Task: estimate the PET-MAD-S 1.6 (machine-learned potential) result for monoclinic ordered La₂Pt₂Mg₀.₅Cd₀.₅ (#12).
Answer: V/N 24 Å³/atom

Task: estimate the r2SCAN+D3(BJ) result for PdAgCu (P3m1).
Answer: V/N 14 Å³/atom

Q: What does SevenNet-0 (machine-learned potential) give for monoclinic GaAlO₃ (#8)?
A: The V/N is 14 Å³/atom.

Q: What does HSE06 give for tetragonal TaSbO₅ (#129)?
A: The V/N is 14 Å³/atom.

Task: estimate the PET-OMat-S (machine-learned potential) result for K2InBiIBr5 (P1).
Answer: V/N 42 Å³/atom

Task: estimate the r²SCAN result for chalcopyrite zinc tin phosphide (P = 1 GPa).
Answer: V/N 22 Å³/atom

Task: estimate the PET-OMat-S (machine-learned potential) result for trigonal C₃Ge₂Si (#156).
Answer: V/N 12 Å³/atom

Task: estimate the PET-OMat-S (machine-learned potential) result for hexagonal ZrV₂C (#194).
Answer: V/N 14 Å³/atom

Q: What does PET-OMAD-S (machine-learned potential) give for orthorhombic Ca₂PbTe₃ (#71)?
A: The V/N is 32 Å³/atom.

Task: estimate the HISS result for rhombohedral ordered In₀.₄Ga₀.₂Al₀.₄As (#160).
Answer: V/N 25 Å³/atom

Q: What does SG4 give for monoclinic HgTlBiSnBr₄ (#8) (remark: doubtful: it relaxed to a cell whose proportions differ from the given one's by over 8%)?
A: The V/N is 36 Å³/atom.

Q: What does r²SCAN give for rhombohedral dihafnium nitride (#166)?
A: The V/N is 15 Å³/atom.

Q: What does LDA give for tetragonal MgCuZnCdSe₄ (#82) (P = 6 GPa)?
A: The V/N is 22 Å³/atom.

Task: estimate the Stillinger-Weber (force field) result for rhombohedral ordered CdS₀.₂Se₀.₆Te₀.₂ (#160) (uniaxial strain ε = +2.4% along [112̄0]).
Answer: V/N 29 Å³/atom

Task: estimate the LDA result for alpha-quartz germanium dioxide (#154).
Answer: V/N 13 Å³/atom
When it is measured, the volume is 13.53 Å³/atom (diffraction).

Q: What does HSE06 give for tetragonal SrAuIn₂Ge (#107)?
A: The V/N is 25 Å³/atom.

Task: estimate the r²SCAN result for rhombohedral ordered Mg₀.₂Zn₀.₈Se₀.₄Te₀.₆ (#160).
Answer: V/N 27 Å³/atom

Q: What does r²SCAN give for orthorhombic Cu₂Ir (#63)?
A: The V/N is 13 Å³/atom.

Q: What does HSE06 give for orthorhombic ordered CdSe₀.₆Te₀.₄ (#44) (-0.8% (010) biaxial strain)?
A: The V/N is 31 Å³/atom.

Task: estimate the LDA result for CaTiN2 (Pmmn).
Answer: V/N 13 Å³/atom
Experimentally, it has a volume of 13.41 Å³/atom (293 K, diffraction).

Task: estimate the EAM (force field) result for hexagonal Ti₅Zr (#189).
Answer: V/N 19 Å³/atom

Q: What does r2SCAN+SOC give for SrCuAl3 (Fmm2)?
A: The V/N is 20 Å³/atom.

Q: What does PBEsol give for SrV2O6 (C2/m) (+2.4% biaxial strain in the (010) plane)?
A: The V/N is 13 Å³/atom.
Measurements on unstrained SrV2O6 (Pnma) find a volume of 12.49 Å³/atom (diffraction).

Task: estimate the PBEsol result for Hf2GaSb3 (P-4m2).
Answer: V/N 22 Å³/atom